Simulation summary

Nb₅Se₄ (I4/m, tetragonal), W substituting for Nb (12-fold site), 1 out of 15; PBEsol (remark: doubtful: the average over energy may be far from the value at the Fermi level itself, and can even change the other way); D(E) averaged from about 0.4 eV below to about 0.4 eV above EF: 0.561 states/eV per atom
Hf6ZnSn2, (10-10) film, about 13 Å thick (on the ordered crystal's own axes), with Pb for the outermost Sn; PBEsol; mean nearest-neighbour distance: 2.804 Å; out-of-plane distance between the outermost atoms: 11.57 Å; first-neighbor distance from a substitutional site to the film's host atoms: 2.942 Å
Cu₂GeSe₃ (P31m, trigonal), neutral Cu monovacancy (site 2 of 2), 36-atom cell, μi = μi(pure element); r2SCAN; formation enthalpy: 0.33 eV
Ti4NbGa3 (I4/mmm); optB88-vdW; D(E) averaged from about 0.2 eV below to about 0.2 eV above EF: 0.491 states/eV per atom
La2Pt2SiGe3 (Amm2); PET-OMat-S (machine-learned potential); formation energy from the elements: -0.95 eV per atom
BaAu2F12 (P-4m2); HSE06+D3; theoretical VBM–CBM gap: 4.12 eV
Al₆Fe₅Mn (Cmmm, orthorhombic); PBEsol; unit-cell parameter a: 4.027 Å; cell parameter along the b axis: 12.11 Å; length of lattice vector c: 5.751 Å; ρ: 5.873 g/cc; mean nearest-neighbour distance: 2.445 Å; smallest interatomic separation: 2.431 Å
Zr4FeCo (I422), Hf substituting for Zr, 1 in 16; optB88-vdW (remark: doubtful: it includes the strain energy of another functional's geometry); substitution energy: -0.12 eV
TaH2, (111) film, about 10 Å thick, with Cl for the outermost H; HSE06; theoretical VBM–CBM gap: 0.00 eV
Mg₇Sc (Fm3̄m, cubic), neutral Sc monovacancy, Sc-rich environment, 64 atoms per supercell; r2SCAN-L (remark: doubtful: it includes the strain energy of another functional's geometry); formation enthalpy: 1.09 eV
Co₃CuNb₂ (R3̄m, rhombohedral), neutral Co monovacancy, supercell of 24 atoms; HSE06 (remark: doubtful: the cells may be in different spin or electronic states, so their differences needn't come from the stated change); D(E) averaged from about 0.4 eV below to about 0.4 eV above EF: 0.540 states/eV per atom; net μ_spin per cell: 26.33 μB
Au₆La₅Sr (Cmmm, orthorhombic); r2SCAN+SOC (remark: doubtful: it includes the strain energy of another functional's geometry); formation energy from the elements: -0.85 eV per atom
alpha-Gd₂S₃; PBEsol; total magnetic moment per atom: 2.80 Bohr magnetons per atom
Cr₂Hf₂N₅Ti (R3̄m, rhombohedral), neutral Hf on the Ti site, supercell of 40 atoms; PBEsol+DMFT; largest screened d-shell local moment in the paramagnetic phase: 2.606 μB; largest equal-time local magnetic moment of any d shell: 2.900 μB
Co₅Cu₂ (C2/m, monoclinic); HSE06; D(E) averaged from about 0.4 eV below to about 0.4 eV above EF: 0.269 states/eV per atom; highest spin magnetic moment among all atomic sites: 2.166 μB
Ga₂HgV₂Zn₃ (Fmmm, orthorhombic); PET-OMat-S (machine-learned potential); modulus of rigidity (Hill average): 50.61 GPa; E_VRH: 131.2 GPa; maximum zone-centre phonon frequency ω_max of the modelled cell: 252.1 cm⁻¹; VZn₂Ga–VHg₂Ga mixing energy (P4/mmm endmembers as reference): 29.71 meV per atom; Poisson's ratio (Voigt–Reuss–Hill average): 0.296; longitudinal wave velocity of the polycrystalline aggregate: 4.498 km s⁻¹
Sr3Fe2SnO9 (P-3), neutral Sn-on-Fe antisite, 45-atom cell, from the pure elements; r2SCAN+rVV10; formation enthalpy: -0.64 eV
C₂TeY₄(112̄0) (R3̄m, rhombohedral), thickness t = 3.7 Å; HSE06 (remark: doubtful: it includes the strain energy of another functional's geometry); surface energy: 0.80 J m-2
CrGa₂Sb₂(010) (Ibam, orthorhombic), thickness t = 17.5 Å; PBEsol; D(E) averaged from about 0.2 eV below to about 0.2 eV above EF: 0.176 states/eV per atom; spin polarisation near the Fermi level: 27.98 %; highest spin magnetic moment among all atomic sites: 1.984 μB
Ti4CrAlC2 (P-6m2); r2SCAN (remark: without LO-TO splitting); highest optical phonon frequency at Γ: 637 cm⁻¹
C₅Mo₂Si₂Ti (R3m, rhombohedral), In substituting for Ti, 1 out of 4; PET-MAD-S 1.6 (machine-learned potential); substitution energy: 3.37 eV
In2GaTe3 (P-3m1); r2SCAN; D(E) averaged from about 0.4 eV below to about 0.4 eV above EF: 0.425 states/eV per atom
SnTe5 (P2/m), (100) surface, 16.4 Å film; HSE06 (remark: doubtful: it includes the strain energy of another functional's geometry); surface energy: 0.27 J m-2
TaNbN (P-3m1), neutral H interstitial, 24-atom cell, from the pure elements; r2SCAN+D3(BJ); formation enthalpy: 0.09 eV
CsRhSe₂(112̄0) (P3̄m1, trigonal), thickness t = 5.8 Å; r2SCAN+D3(BJ)-ATM; surface energy: 0.64 J m-2
Al₂NbO₈Ta (Cm, monoclinic), neutral Al monovacancy (site 1 of 2), supercell of 36 atoms; HSE06; theoretical max. energy gap near EF: 2.809 eV; theoretical energy of the lowest unoccupied state relative to the highest occupied state: 1.896 eV; net μ_spin per cell: 3 μB; highest spin magnetic moment among all atomic sites: 0.764 μB
K2TiWN4 (I-4), neutral Cu interstitial, 40-atom cell, from the pure elements; r2SCAN; formation enthalpy: 2.72 eV
O₆SrV₂ (C2/m, monoclinic); PBEsol+U (remark: doubtful); average electron effective mass: 2.08 m₀
La2GaTe (Cmcm), Cd substituting for Ga, 1 in 8; r2SCAN; substitution energy: 0.85 eV
PbHfO3 (R-3), (11-20) surface, 8.5 Å film; r2SCAN; surface energy: 0.82 J m-2
Rh₂ScSi(100) (I4/mmm, tetragonal), thickness t = 6.2 Å; PET-OMAD-S (machine-learned potential); surface energy: 1.58 J m-2
fluorite CaF₂; PBEsol+D3; atomic volume: 13.2 Å³ per atom; vs measured: volume 13.59 Å³/atom (298 K, diffraction)